Computed values

- tetragonal MnCu₄ZnAl₂ (No. 123): PET-OMat-S (machine-learned potential) polycrystalline shear modulus in the Voigt-Reuss-Hill approximation 37.82 GPa, Young's modulus (Voigt–Reuss–Hill average) 102.7 GPa, c11 205.9 GPa, c12 35.40 GPa, c13 118.1 GPa, c33 128.4 GPa
- trigonal InIr₅ (No. 164): MACE-MPA-0 (machine-learned potential) polycrystalline shear modulus in the Voigt-Reuss-Hill approximation 120.2 GPa, Young's modulus (Voigt–Reuss–Hill average) 317.8 GPa, c11 485.3 GPa, c12 208.9 GPa, c13 186.1 GPa, c33 541.9 GPa
- tetragonal HfCu (No. 129): PET-OMAD-S (machine-learned potential) polycrystalline shear modulus in the Voigt-Reuss-Hill approximation 53.71 GPa, Young's modulus (Voigt–Reuss–Hill average) 140.8 GPa, c11 165.4 GPa, c12 102.5 GPa, c13 99.73 GPa, c33 184.7 GPa
- orthorhombic CaCe₃Se₂S₂ (No. 65), superlattice, 1/1 stacking: PET-OMat-S (machine-learned potential) polycrystalline shear modulus in the Voigt-Reuss-Hill approximation 36.86 GPa, Young's modulus (Voigt–Reuss–Hill average) 92.01 GPa, ω_max(Γ) of the simulation cell 237.3 cm^-1, νH 0.248, longitudinal sound velocity vl (polycrystalline) 4.400 km s⁻¹, isotropic aggregate VS 2.547 km s⁻¹
- trigonal YBiO₃ (No. 156), superlattice, 1/1 stacking: HSE06 polycrystalline shear modulus in the Voigt-Reuss-Hill approximation 42.42 GPa, Young's modulus (Voigt–Reuss–Hill average) 114.0 GPa, νH 0.344, longitudinal sound velocity vl (polycrystalline) 4.742 km s⁻¹, isotropic aggregate VS 2.311 km s⁻¹, θD^el 317.3 K
- monoclinic TaNbAsP (No. 8), superlattice, 1/1 stacking: PET-MAD-S 1.6 (machine-learned potential) polycrystalline shear modulus in the Voigt-Reuss-Hill approximation 100.2 GPa, Young's modulus (Voigt–Reuss–Hill average) 249.4 GPa, ω_max(Γ) of the simulation cell 389.4 cm^-1, νH 0.245, longitudinal sound velocity vl (polycrystalline) 5.598 km s⁻¹, isotropic aggregate VS 3.254 km s⁻¹
- NbCrB3 (Amm2), 1 + 1 superlattice: SevenNet-l3i5 (machine-learned potential) polycrystalline shear modulus in the Voigt-Reuss-Hill approximation 124.8 GPa, Young's modulus (Voigt–Reuss–Hill average) 325.1 GPa, ω_max(Γ) of the simulation cell 1004 cm^-1, νH 0.303, longitudinal sound velocity vl (polycrystalline) 8.253 km s⁻¹, isotropic aggregate VS 4.389 km s⁻¹
- monoclinic IrSnS (No. 14): PET-OMat-S (machine-learned potential) polycrystalline shear modulus in the Voigt-Reuss-Hill approximation 79.90 GPa, Young's modulus (Voigt–Reuss–Hill average) 198.6 GPa, ω_max(Γ) of the simulation cell 407.4 cm^-1, νH 0.243, longitudinal sound velocity vl (polycrystalline) 4.884 km s⁻¹, isotropic aggregate VS 2.845 km s⁻¹
- cubic MoMnCoGa (No. 216): MACE-MPA-0 (machine-learned potential) polycrystalline shear modulus in the Voigt-Reuss-Hill approximation 62.85 GPa, Young's modulus (Voigt–Reuss–Hill average) 169.4 GPa, c11 219.7 GPa, c12 167.5 GPa, c44 111.5 GPa, ω_max(Γ) of the simulation cell 227.6 cm^-1
- tetragonal Zr₃Cu₂In (No. 123): PET-MAD-S 1.6 (machine-learned potential) polycrystalline shear modulus in the Voigt-Reuss-Hill approximation 25.28 GPa, Young's modulus (Voigt–Reuss–Hill average) 69.89 GPa, c11 112.8 GPa, c12 90.48 GPa, c13 91.50 GPa, c33 117.4 GPa
- rhombohedral NbS₂H (No. 160): HSE06+D3(BJ) polycrystalline shear modulus in the Voigt-Reuss-Hill approximation 50.66 GPa, Young's modulus (Voigt–Reuss–Hill average) 123.6 GPa, c11 271.7 GPa, c12 79.54 GPa, c13 12.36 GPa, c33 71.02 GPa
- zinc-blende gallium nitride (No. 216): r2SCAN polycrystalline shear modulus in the Voigt-Reuss-Hill approximation 111.8 GPa, Young's modulus (Voigt–Reuss–Hill average) 281.5 GPa, c11 279.2 GPa, c12 153.1 GPa, c44 163.9 GPa, νH 0.260 [expt.: C11 = 285 GPa (4.7 K, picosecond acoustics); GaN (F-43m): Young's modulus = 293 GPa (film, Berkovich nanoindentation), C12 = 149 GPa (film, 515 nm, 295 K, surface Brillouin scattering), C44 = 157.7 GPa (film, 515 nm, 295 K, surface Brillouin scattering); GaN (P63mc): shear modulus = 123 GPa (isotropic average of measured elastic constants), Poisson's ratio = 0.18 (single crystal, 298 K)]